compound, space group, system, measured, method, remark, maximum zone-center phonon frequency (no LO-TO splitting) [cm^-1]
Al₄S₄BrClI₂, "P1, No. 1", -, -, MACE-MPA-0+D3(BJ) (machine-learned potential), without LO-TO splitting, 533
Mg₂Cd₂STe₃, "Cm, No. 8", -3.6% biaxial strain in the (001) plane, -, DFT-PBEsol, without LO-TO splitting, 310
zinc-blende GaAs, F-43m, "+3.6% uniaxial strain along [111], other dimensions held", unstrained GaAs (F-43m): highest zone-centre phonon = 269 cm⁻¹ (far-infrared ellipsometry), SG4, without LO-TO splitting, 257
CaCu₂SiS₄, "I4̄2m, No. 121", -, -, DFT-PBEsol, without LO-TO splitting, 511